Simulation summary

When Mo₂NiGa (F-43m, no. 216) is calculated with r²SCAN, the mean atomic volume is 14.2 A^3/atom.

When Mg3ZnSeTe3 (Cm) is calculated with PBEsol, the mean atomic volume is 30.1 A^3/atom.

When NiAl₄ (R-3m, no. 166) is calculated with BEEF-vdW, the mean atomic volume is 14.9 A^3/atom.

We ran LDA on Ni2AlGa (P4/mmm) and found that its mean atomic volume is 11.4 A^3/atom.

We ran r²SCAN on Pb₃In₂O₅Se (P4/mmm, no. 123) and found that its mean atomic volume is 17.3 A^3/atom.

We ran PET-MAD-S 1.6+D3(BJ) (machine-learned potential) on ordered Cs₀.₂K₀.₂Rb₀.₆F (Cm, no. 8) and found that its mean atomic volume is 22.1 A^3/atom.

When ordered In₀.₄Ga₀.₂Al₀.₄N (I-4m2, no. 119) is calculated with PET-MAD-S 1.6 (machine-learned potential), the mean atomic volume is 12.5 A^3/atom.

We ran PBEsol on HgZn₂SSe₂ (Imm2, no. 44) and found that its mean atomic volume is 23.2 A^3/atom.

We ran r2SCAN+D3(BJ) on alpha-O (under an applied pressure of 4.5 GPa) and found that its mean atomic volume is 12.7 A^3/atom.

When PtSe₂ (R-3m, no. 166) is calculated with rVV10, the mean atomic volume is 23.5 A^3/atom. Experiment gives PtSe2 (P-3m1) a volume of 20.18 Å³/atom (diffraction).

We ran HISS on MgCd2S2Te (P3m1) and found that its mean atomic volume is 27.3 A^3/atom.

When AuCu₂In (I-4m2, no. 119) is calculated with optB88-vdW, the mean atomic volume is 16.0 A^3/atom.

We ran r2SCAN+SOC on VIr2Rh (P4/mmm) (+2% biaxial strain in the (110) plane) and found that its mean atomic volume is 14.1 A^3/atom.

We ran PET-OMat-S (machine-learned potential) on CaAgRhH₆ (F-43m, no. 216) (+1.5% axial strain in the [001] direction) and found that its mean atomic volume is 9.7 A^3/atom.

When antifluorite Mg₂Ge (Fm-3m, no. 225) is calculated with WC, the mean atomic volume is 21.6 A^3/atom.

We ran HSE06 on 9R-BaRuO₃ (R-3m, no. 166) (+0.8% axial strain in the [0001] direction) and found that its mean atomic volume is 13.6 A^3/atom. Measurements on unstrained BaRuO3 (R-3m) find a volume of 13.78 Å³/atom (diffraction).

We ran PBEsol on BeZnS2 (R3m) and found that its mean atomic volume is 16.6 A^3/atom.

We ran r²SCAN on Sr₃Ga₂SnGe (Imm2, no. 44) and found that its mean atomic volume is 29.2 A^3/atom.

We ran r²SCAN on BeZn₃STe₃ (R3m, no. 160) and found that its mean atomic volume is 24.6 A^3/atom.

When ordered Hf₀.₅Zr₀.₅Ni₂ (F-43m, no. 216) is calculated with TM, the mean atomic volume is 13.5 A^3/atom.

When Ti₃C (Immm, no. 71) is calculated with HSEsol, the mean atomic volume is 14.1 A^3/atom.

We ran r²SCAN on L12 PtAu3 (Pm-3m) and found that its mean atomic volume is 16.9 A^3/atom.

When Sn₂Si₃C₃ (Pm, no. 6) is calculated with HSE06, the mean atomic volume is 15.0 A^3/atom.

We ran PBEsol on CdPbP₂ (I-42d, no. 122) and found that its mean atomic volume is 26.5 A^3/atom.

When KYSSe (R3m, no. 160) is calculated with MACE-MPA-0 (machine-learned potential), the mean atomic volume is 28.0 A^3/atom.

When Lu₄Al₃N₇ (R3m, no. 160) is calculated with PBEsol, the mean atomic volume is 11.0 A^3/atom.

We ran PET-OMat-S (machine-learned potential) on Ba₂MnZn₂As₂O₂ (I4/mmm, no. 139) (+0.5% (001) biaxial strain) and found that its mean atomic volume is 20.3 A^3/atom.

When BaGa₂ (Fd-3m, no. 227) is calculated with LAK, the mean atomic volume is 26.6 A^3/atom.

When ordered Ge₀.₁₂₅Si₀.₈₇₅ (I-42m, no. 121) is calculated with r²SCAN, the mean atomic volume is 20.4 A^3/atom.

We ran r²SCAN on In3AsS3 (Cm) (+3% uniaxial strain along [001]) and found that its mean atomic volume is 28.6 A^3/atom.

We ran HISS on EuLaPd₂Sb₂ (P-3m1, no. 164) and found that its mean atomic volume is 26.0 A^3/atom.

When Mg₄ClF₇ (Pm, no. 6) is calculated with r²SCAN (remark: doubtful: two programs disagree under PBEsol), the mean atomic volume is 13.7 A^3/atom.